DFT results

compound, symmetry, case, functional, remark, result, lab value
(11-20)-oriented AlB3N4 surface, "R3m, No. 160", 5.4 Å thick film, HSE06, -, electron affinity 1.8 eV, -
Sc3NiCu2, "Cmmm, No. 65", -, mBEEF, -, calculated bandgap 0.0 eV, -
Ta2Nb4MoW5, Cm, -, WC, doubtful: it includes the strain energy of another functional's geometry, excess enthalpy over a mechanical mixture of P2/m TaNb2Mo3 and P2/m TaNb2W3 -0.525 meV/atom, -
(100)-oriented Cs2NiCl5 surface, "I4mm, No. 107", 14.4 Å thick film, PBEsol, -, ionization energy 6.1 eV, -
(11-20)-oriented Ti2V2CN3 surface, "R-3m, No. 166", 7.4 Å thick film, HSE06, -, electronic DOS in a window of about ±0.2 eV centered on the Fermi energy 0.276 states/eV per atom, -
B20 RuSi, -, "Ni_Si center, 1 out of 16", r2SCAN, "doubtful: the moment doesn't fit the electron count, so bands are partly filled on this k-mesh", calculated HOMO-LUMO gap 0.000 eV, -
Ba3EuH4Cl4, I4mm, -, r2SCAN, -, bulk modulus K 37 GPa, -
RhPtAg, P2/m, -, HSE06, -, electronic DOS in a window of about ±0.4 eV centered on the Fermi energy 0.818 states/eV per atom, -
U2SO3Cl4, "R3m, No. 160", -, MACE-MPA-0+D3(BJ) (machine-learned potential), -, bulk modulus K 29 GPa, -
NpPd3, P63/mmc, "(0001) surface, 16.5 Å film", PBEsol, -, specific surface energy 1.5 J/m2, -
Zr3TaWC5, "Cm, No. 8", "neutral V_Zr center (site 2 of 3), supercell size: 30 atoms", r2SCAN, -, average outward displacement of the defect's nearest neighbors 0.128 Å; maximum host-atom displacement Δr_max 0.134 Å, -
MgAg8Sn2, C2/m, -, vdW-DF2, doubtful: it includes the strain energy of another functional's geometry, formation energy from the elements 0.1 eV/atom, -
CoAg2Al2, "I4mm, No. 107", -, optB88-vdW, -, electronic DOS in a window of about ±0.2 eV centered on the Fermi energy 0.483 states/eV per atom; spin polarization near the Fermi level -0.24 %; largest atomic spin magnetic moment 0.463 μB, -
(100)-oriented BaIrPdIn2 surface, "P4/nmm, No. 129", 9.3 Å thick film, PBEsol, -, work function φ 3.7 eV, -
Ti2Pt2Pd, P4/mbm, "neutral Ti vacancy, 30-atom cell", LDA, -, electronic DOS in a window of about ±0.4 eV centered on the Fermi energy 0.781 states/eV per atom, -
ordered MoSe1.5Te0.5, "Pm, No. 6", "neutral V_Mo center (next to 2 Mo, 5 Se and 1 Te), 24-atom supercell, elemental reference states", HSE06+D3(BJ), doubtful: it includes the strain energy of another functional's geometry, formation energy 3.3 eV, -
MgPb5SSe5, "P2/m, No. 10", "As_Se center (next to 6 Pb), 1 out of 10", HSE06, -, ΔE_sub 1.7 eV, -
(111)-oriented Rh3Sn surface, "Pm-3m, No. 221", 9.0 Å thick film, rev-vdW-DF2, doubtful: it includes the strain energy of another functional's geometry, specific surface energy 1.6 J/m2, -
Y2Ni2Se, "R-3m, No. 166", -, PET-OMat-S (machine-learned potential), without LO-TO splitting, top zone-centre optical mode 272 cm^-1, -
(001)-oriented AgSn2Bi surface, "P21/m, No. 11", 11.1 Å thick film, WC, -, electronic DOS in a window of about ±0.2 eV centered on the Fermi energy 0.437 states/eV per atom, -
Heusler MnCo2Ge, -, -, r2SCAN+rVV10, -, electronic DOS in a window of about ±0.4 eV centered on the Fermi energy 0.363 states/eV per atom; spin polarization near the Fermi level 62.23 %; largest atomic spin magnetic moment 3.226 μB, "ordered moment 3.25 μB (for Mn, XMCD)"
Mg2HgZnS4, "I-42m, No. 121", -, PET-OMat-S (machine-learned potential), -, second-order elastic constant C44 29.57 GPa; frequency of the highest optical mode at Γ in the computed cell 332.1 cm^-1; Poisson's ratio νH in the Hill approximation 0.333; longitudinal wave speed cL in a polycrystal 4.635 km s⁻¹; polycrystalline shear wave velocity 2.321 km s⁻¹; ΘD (elastic) 271.8 K, -
Co3AsO8, "R-3m, No. 166", -, HSE06, -, largest atomic spin magnetic moment 0.432 μB, -
Tl2Au4S3, "Pmmn, No. 59", "Pb_Au center (site 2 of 2), 1 out of 16", PBEsol, -, ΔE_sub 0.7 eV, -
(010)-oriented In2AlBSb4 surface, "Cm, No. 8", 10.7 Å thick film, BEEF-vdW, -, electron affinity 4.4 eV, -
MgMn2Cl6, "C2/m, No. 12", -, r2SCAN+rVV10, not the ground state, lattice constant a 15.71 Å; lattice parameter b 3.653 Å; cell parameter along the c axis 7.197 Å, -
BaMg3, P63/mmc, "(0001) surface, 8.1 Å film", SCAN+rVV10, -, calculated bandgap 0.0 eV, -
Sc2CoSi2, C2/m, -, PBEsol, -, formation energy from the elements -0.9 eV/atom, -
Sr2IrPdO6, "P-1, No. 2", "neutral Li_i center, 30-atom supercell, elemental reference states", PBEsol, -, formation energy -2.5 eV, -
ikunolite (Bi4S3), -, "neutral V_S center (6-fold site), supercell size: 28 atoms", HSE06+D3(BJ), -, electronic DOS in a window of about ±0.4 eV centered on the Fermi energy 0.214 states/eV per atom, -
K2MgZrSe3S, "Pm, No. 6", -, SCAN, doubtful: it includes the strain energy of another functional's geometry, excess enthalpy over a mechanical mixture of P2/m K2MgZrS4 and P2/m K2MgZrSe4 1.648 meV/atom, -
TaNbWMo, -, "(110) film, about 9 Å thick, with Cu for the outermost Mo", PBEsol, -, calculated bandgap 0.0 eV, -